First-principles data

* AuBC4N4 [No. 215], at the lattice parameters of CuBC4N4: r2SCAN meta-GGA calculated band gap Eg 4.07 eV
* post-perovskite GeMgO3 [No. 63], (100) biaxial strain, ε = -0.5%: HSE12 calculated band gap Eg 5.34 eV; vs observed: unstrained GeMgO3 (Pbca): optical gap 5.68 eV (polycrystal, 295 K, diffuse reflectance)
* BS3Y [No. 12], under biaxial strain of +2.25% in the (001) plane, other dimensions fixed: r2SCAN meta-GGA calculated band gap Eg 1.80 eV
* Al2O3 [No. 160], (0001) biaxial strain, ε = -1.5%: N12-SX calculated band gap Eg 6.91 eV; vs observed: unstrained Al2O3 (α, R-3c): band gap 8.8 eV (direct)
* ordered ZnS0.8Te0.2 [No. 44]: HSE06 hybrid DFT calculated band gap Eg 2.10 eV
* ordered Mg0.5Cd0.5S0.25Te0.75 [No. 8], (001) biaxial strain, ε = -1.2%: HSE06 hybrid DFT calculated band gap Eg 2.04 eV
* MgO2Sn [No. 107]: optB86b-vdW+U calculated band gap Eg 1.89 eV
* monoclinic BaCO3: r2SCAN meta-GGA calculated band gap Eg 5.00 eV
* HgF [I4/mmm], at 8 GPa: revM06 calculated band gap Eg 2.63 eV
* tetragonal BaO2 [No. 139], applied [001]–[110] shear of +3%: DSH (remark: doubtful: differences from other cells or methods may come from unequal k-meshes, smearings or other settings) calculated band gap Eg 5.46 eV
* AuBa2O6Sc [No. 225]: r2SCAN+D3(BJ) calculated band gap Eg 1.76 eV
* ordered Cd0.75Hg0.25Te [No. 160], +1.5% [1-100] uniaxial strain: PBEsol+D3(BJ) calculated band gap Eg 0.35 eV; vs observed: Cd0.75Hg0.25Te (alloy, F-43m): optical gap 1.03 eV (film, electrodeposited, annealed at 300 C, optical absorption)
* Li4SSe [P4/mmm]: MS2 calculated band gap Eg 3.44 eV
* Ag4Al3 [No. 71], under biaxial strain of +2% in the (001) plane, other dimensions fixed: BEEF-vdW calculated band gap Eg 0.00 eV
* rhombohedral S2W, applied [11-20]–[1-100] shear of +1.2%: HSE06+D3 calculated band gap Eg 1.71 eV; vs observed: unstrained S2W (3R, R3m): optical gap 2.07 eV
* InSbSe2 [No. 166]: HSE06 hybrid DFT calculated band gap Eg 0.00 eV
* C3TiZr2 [No. 139]: MS0 calculated band gap Eg 0.00 eV
* AlB2Sb3 [No. 156]: HSE06 hybrid DFT calculated band gap Eg 0.33 eV
* BiLa3O3 [No. 12]: AM05 calculated band gap Eg 0.50 eV
* V2CSe2 [R-3m], on the lattice of Nb2CSe2: r2SCAN+D3(BJ) calculated band gap Eg 0.00 eV
* Ba2O8Ti3 [No. 12]: r2SCAN meta-GGA calculated band gap Eg 3.09 eV
* O5Ta2 [No. 65], (001) biaxial strain, ε = +1%: optB88-vdW calculated band gap Eg 2.19 eV; vs observed: O5Ta2 (phase not stated): band gap 4.0 eV (n-type)
* Hf3Ti2In [Cmmm]: HSE06 hybrid DFT calculated band gap Eg 0.00 eV
* zinc-blende CdSe [F-43m], +3% biaxial strain in the (111) plane, other dimensions held: HSE06 hybrid DFT calculated band gap Eg 1.28 eV; vs observed: unstrained CdSe (zincblende, F-43m): band gap 1.7 eV (300 K)
* LiSScSe [No. 9]: r2SCAN meta-GGA calculated band gap Eg 2.68 eV
* C40 CrSi2 [No. 180], P = 10 GPa: LAK calculated band gap Eg 0.76 eV; vs observed: CrSi2 (C40, P6222) at ambient pressure: band gap 0.35 eV (thermal gap, resistivity and Hall effect)
* antifluorite Na2S [No. 225]: r2SCAN+D3(BJ) calculated band gap Eg 3.11 eV
* AgAl6Ca [No. 123]: r2SCAN meta-GGA calculated band gap Eg 0.00 eV
* Cl4CuLi3 [No. 121]: HSE06 hybrid DFT calculated band gap Eg 4.58 eV
* Ta2ZrSi6 [C222]: MS-B86bl calculated band gap Eg 0.00 eV
* RhNiP [P-62m]: GGA-PBEsol calculated band gap Eg 0.00 eV
* BrCsF2 [No. 58], P = 6 GPa: DD-r2SCANH calculated band gap Eg 6.98 eV